Compound & Symmetry & Case & Functional & Remark & Formation energy [eV/atom] & experiment \\
\hline
ordered Sn$_{0.25}$Si$_{0.75}$C & Cm & - & LDA & doubtful: it includes the strain energy of another functional's geometry & 0.7 & - \\
In3Ga3TeSe5 & Pm & - & TPSS & doubtful: it includes the strain energy of another functional's geometry & -0.4 & - \\
Hf2CO & R-3m & - & r2SCAN & doubtful: it includes the strain energy of another functional's geometry & -1.9 & - \\
rock-salt hafnium nitride & - & - & AM05 & doubtful: it includes the strain energy of another functional's geometry & -2.0 & formation enthalpy -88.24 kcal/mol (cubic) \\
SrCuO$_2$ & Cmcm & - & PBE & - & -1.7 & - \\
ordered Ta$_{1.5}$Nb$_{0.5}$Se$_8$I & F222 & - & MACE-MPA-0 (machine-learned potential) & - & -0.6 & - \\
NaBaSrO6Cl & F-43m & - & PBEsol & - & -1.4 & - \\
Cu3Au-type Cu$_3$Pt & - & - & PBE & - & -0.1 & formation enthalpy -43.2 kJ/mol \\
1T-Nb2CS2 & P-3m1 & sheet, 1 layer & PET-OMat-S (machine-learned potential) & doubtful: it includes the strain energy of another functional's geometry & -0.9 & - \\
Rb$_2$SnBr$_3$Cl$_3$ & Fmm2 & - & r2SCAN+D3(BJ)-ATM & - & -1.7 & - \\
magnesium silicon nitride & R$\bar{3}$m & - & r2SCAN & doubtful & -1.1 & - \\
LaThRu$_6$B$_4$ & P6/mmm & - & r2SCAN+SOC & - & -0.5 & - \\
NaAgPdH$_4$ & I$\bar{4}$m2 & - & SevenNet-0 (machine-learned potential) & - & -0.1 & - \\
ordered Sn$_{0.5}$Ge$_{0.5}$Bi$_2$Te$_4$ & C2/m & isolated sheet, layer count 1 & PET-MAD-S 1.6 (machine-learned potential) & doubtful: it includes the strain energy of another functional's geometry & -0.2 & - \\
In3GaSb4 & Pm & - & BLYP & doubtful: it includes the strain energy of another functional's geometry & -0.1 & - \\
InAlO3 & R3c & - & PBEsol & - & -2.3 & - \\